{"compound": "ordered Hg0.5Cd0.5S0.75Se0.25", "space_group": "P3m1", "system": "-0.5% biaxial strain in the (11-20) plane", "method": "SevenNet-0 (machine-learned potential)", "E(ε) − E(0) [meV atom⁻¹]": 0.255, "direction-averaged in-plane stress σip (positive for tension) [GPa]": -0.296}
{"compound": "PdSeS", "space_group": "P21/c", "measured": "PdSeS (PdS2 type): band gap = 0.65 eV", "method": "PBE", "theoretical E_gap [eV]": 0.0}
{"compound": "Mn3FeAs4", "space_group": "Pm", "method": "PBE", "crystal density [g/cm^3]": 7.686, "mean nearest-neighbor separation [Å]": 2.355, "cell length a [Å]": 5.402, "unit-cell edge length b [Å]": 3.466, "unit-cell edge length c [Å]": 6.005, "conventional-cell β [degrees]": 90.19}
{"compound": "SnGe4S5", "space_group": "R3m", "method": "PBEsol", "formation energy [eV/atom]": -0.3}
{"compound": "O2Ti", "space_group": "P3221", "measured": "O2Ti (anatase, I41/amd): smallest direct gap = 3.98 eV (experiment quoted from earlier work)", "method": "HSE03", "theoretical minimum direct band gap [eV]": 4.804}
{"compound": "S3Sb2", "system": "nanosheet", "method": "PET-OMat-S (machine-learned potential)", "mean in-plane stiffness (2D Young's modulus) [N/m]": 54.73}
{"compound": "BaPbZr2O6", "space_group": "I4mm", "system": "-1.6% biaxial strain in the (001) plane", "method": "PBEsol", "volume [Å3/atom]": 14}
{"compound": "As3AuIn3P", "space_group": "Amm2", "method": "SevenNet-l3i5 (machine-learned potential)", "formation energy [eV/atom]": -0.1}
{"compound": "Co3Ge4Ni", "space_group": "R3", "system": "+0.8% biaxial strain in the (0001) plane", "method": "PBEsol", "remark": "doubtful: the k-mesh, or the interpolation on it, may be too coarse", "near-Fermi-level density of states (DOS, window half-width ≈ 0.2 eV) [states/eV per atom]": 0.440}
{"compound": "Al2CoNi", "space_group": "P2/m", "system": "+0.75% biaxial strain in the (010) plane", "method": "PBE", "near-Fermi-level density of states (DOS, window half-width ≈ 0.2 eV) [states/eV per atom]": 0.684, "average band velocity magnitude at EF [10⁵ m/s]": 3.413, "spin polarization near the Fermi level [%]": -39.25, "largest atomic spin magnetic moment [μB]": 0.797, "E(ε) − E(0) [meV atom⁻¹]": 0.966, "direction-averaged in-plane stress σip (positive for tension) [GPa]": 1.837}
{"compound": "Hf2NbO8Zr", "space_group": "Pmm2", "system": "-0.8% biaxial strain in the (001) plane", "method": "PBEsol", "volume [Å3/atom]": 11}
{"compound": "In3GaSe4", "space_group": "P3m1", "method": "PBE+D3(BJ)", "theoretical E_gap [eV]": 0.3}
{"compound": "GaSe", "system": "nanosheet", "method": "PW91", "remark": "doubtful", "hole effective mass (harmonic mean over directions) [m_e]": 2.898}
{"compound": "Cd3Pd3Sb2", "space_group": "Pm", "system": "+2% biaxial strain in the (010) plane", "method": "LDA", "volume [Å3/atom]": 19}
{"compound": "AgAsBrNi", "space_group": "R3m", "method": "PBEsol", "near-Fermi-level density of states (DOS, window half-width ≈ 0.2 eV) [states/eV per atom]": 0.659, "average band velocity magnitude at EF [10⁵ m/s]": 3.286}
{"compound": "ordered KSn0.5Ge0.5Cl3", "space_group": "Pm", "system": "-0.75% biaxial strain in the (100) plane", "method": "HSE06@PBE", "theoretical E_gap [eV]": 3.9}
{"compound": "Co3FeMnNi3", "space_group": "P4mm", "method": "rSCAN", "remark": "doubtful: it includes the strain energy of another functional's geometry", "formation energy [eV/atom]": -0.1}
{"compound": "Cd3Zn3Ga2", "space_group": "Amm2", "method": "MACE-MPA-0 (machine-learned potential)", "volume [Å3/atom]": 19}
{"compound": "Sb2Sn3Te6", "space_group": "C2/m", "method": "PBEsol", "volume [Å3/atom]": 32}
{"compound": "ordered Cd0.75Zn0.25Se", "space_group": "P-43m", "method": "PBEsol", "volume [Å3/atom]": 27}
{"compound": "Fe2OSe", "space_group": "Cmmm", "system": "+2% biaxial strain in the (001) plane, other dimensions held", "method": "PBEsol", "total magnetic moment per atom [μ_B/atom]": 0.0}
{"compound": "CoNb2NiSi2", "space_group": "R-3m", "method": "PBE", "remark": "doubtful", "near-Fermi-level density of states (DOS, window half-width ≈ 0.2 eV) [states/eV per atom]": 0.485}
{"compound": "Cu2GaO4Sc", "space_group": "P-3m1", "system": "-3% biaxial strain in the (0001) plane", "method": "r2SCAN", "remark": "without LO-TO splitting", "highest Γ-point phonon frequency [1/cm]": 763}
{"compound": "CaHfO6PbTi", "space_group": "Pm", "system": "at 6 GPa", "method": "GLLB-SC", "remark": "doubtful", "me* [m_e]": 1.19}
{"compound": "N3Ti2Zr", "space_group": "C2/m", "system": "C2/m order", "method": "LDA", "remark": "doubtful: it includes the strain energy of another functional's geometry", "total energy with respect to the Immm-ordered phase [meV atom⁻¹]": -7.961}
{"compound": "TaTiN2", "space_group": "P4/mmm", "method": "SCAN", "remark": "doubtful", "near-Fermi-level density of states (DOS, window half-width ≈ 0.2 eV) [states/eV per atom]": 0.390}
{"compound": "Mn2PdZn", "space_group": "P4/mmm", "system": "+2.4% biaxial strain in the (001) plane, other dimensions held", "method": "PBEsol", "remark": "not the ground state", "near-Fermi-level density of states (DOS, window half-width ≈ 0.2 eV) [states/eV per atom]": 0.615, "average band velocity magnitude at EF [10⁵ m/s]": 4.746, "spin polarization near the Fermi level [%]": -38.29, "largest atomic spin magnetic moment [μB]": 3.759}
{"compound": "ordered K0.5Rb0.5SnI3", "space_group": "P4/mmm", "method": "PBEsol", "volume [Å3/atom]": 46}
{"compound": "C2SiTa", "space_group": "P3m1", "method": "PBEsol", "formation energy [eV/atom]": 0.0}
{"compound": "ordered In0.75Ga0.25N", "space_group": "P-43m", "method": "PBEsol", "crystal density [g/cm^3]": 6.772, "mean nearest-neighbor separation [Å]": 2.043, "cell length a [Å]": 4.867, "average distance from the N site to its 4 nearest neighbors [Å]": 2.110}
{"compound": "S3SeVW", "space_group": "P3m1", "system": "+1.6% biaxial strain in the (0001) plane, other dimensions held", "method": "PBE+D3(BJ)", "near-Fermi-level density of states (DOS, window half-width ≈ 0.2 eV) [states/eV per atom]": 0.241, "spin polarization near the Fermi level [%]": -41.29, "largest atomic spin magnetic moment [μB]": 0.685, "E(ε) − E(0) [meV atom⁻¹]": 7.009, "direction-averaged in-plane stress σip (positive for tension) [GPa]": 3.838}
{"compound": "BiGeS4Sb", "space_group": "R3m", "method": "LDA", "volume [Å3/atom]": 22}